compound	space group	case	experimental value	functional	remark	result
Sr2Sc2(B2O5)(BO3)2	P-1	-	-	HSE06	-	calculated least direct gap 6.51 eV; calculated band gap with spin-orbit coupling 6.47 eV
MgK₂Br₄	I4/mmm	-	-	HSE06	-	calculated least direct gap 5.30 eV
monoclinic copper germanium sulphide	-	-	band gap = 1.65 eV (powder, 295 K, quantum-efficiency edge), band gap = 1.59 eV (exciton photoluminescence), density = 4.36 g/cm³	HSE06	-	calculated least direct gap 1.35 eV; calculated band gap with spin-orbit coupling 1.34 eV; density 4.39 g/cm³; energy above competing phases -27 meV/atom
cubic perovskite lead(II) titanate	-	-	-	HSE06	-	calculated least direct gap 2.73 eV; calculated band gap with spin-orbit coupling 2.68 eV
SrSnO2	P21/m	-	-	rev-vdW-DF2	-	calculated least direct gap 2.11 eV
BaGeTeO6	P-6c2	-	-	HSE06	-	calculated least direct gap 5.26 eV; calculated band gap with spin-orbit coupling 4.95 eV
Pb4SeS3	R-3m	-	-	HSE06	-	calculated least direct gap 0.79 eV
Sc₃Ge₆N₁₁	P4bm	-	-	HSE06	-	calculated least direct gap 3.76 eV; calculated band gap with spin-orbit coupling 3.68 eV
BeZn₃Te₄	P4̄3m	-	-	HSE06	-	calculated least direct gap 2.81 eV; calculated band gap with spin-orbit coupling 2.47 eV
Zn2TeS	I-42d	-	-	HSE06	-	calculated least direct gap 2.51 eV
RbGeS₂	Pnma	-	-	HSE06	-	calculated least direct gap 3.30 eV; calculated band gap with spin-orbit coupling 3.11 eV
calcium carbonate (CaCO₃)	P1̄	-	-	HSE06	-	calculated least direct gap 7.05 eV
Hg3ZnSe4	I-42m	-	-	HSE06	-	calculated least direct gap 0.39 eV; calculated band gap with spin-orbit coupling 0.27 eV
In₂MgN₂	R3̄m	-	-	HSE06	-	calculated least direct gap 1.12 eV
InZn₃CuS₅	C222₁	-	-	HSE06	-	calculated least direct gap 2.19 eV; calculated band gap with spin-orbit coupling 2.19 eV
BiBa₃NaO₆	R3̄c	-	-	HSE06	-	calculated least direct gap 3.69 eV
CdCa₂As₂	Cmc2₁	-	band gap = 1.0 eV (UV/vis absorption)	HSE06	-	calculated least direct gap 1.63 eV
ReAs4	P-1	-	-	HSE06	-	calculated least direct gap 0.58 eV; calculated band gap with spin-orbit coupling 0.18 eV
VO(PO4)	P4/n	-	-	HSE06	-	calculated least direct gap 3.72 eV
MgSrO₂	P3₁21	-	-	HSE06	-	calculated least direct gap 4.94 eV
Li5Ni5Sn2O12	C2	-	-	HSE06	-	calculated least direct gap 2.36 eV; density 5.65 g/cm³; energy above competing phases 16 meV/atom
GaIn₃O₆	Ia3̄	no spin	-	r2SCAN	-	calculated least direct gap 1.85 eV
NdCrO3	Pnma	-	optical gap = 3.1 eV (at room temperature, from a Tauc plot of absorption, on a polycrystal)	HSE06	4f levels left out	calculated least direct gap 4.47 eV
CuCdAlTe3	C2221	-	-	HSE06	-	calculated least direct gap 1.89 eV; calculated band gap with spin-orbit coupling 1.65 eV; density 5.39 g/cm³; energy above competing phases 14 meV/atom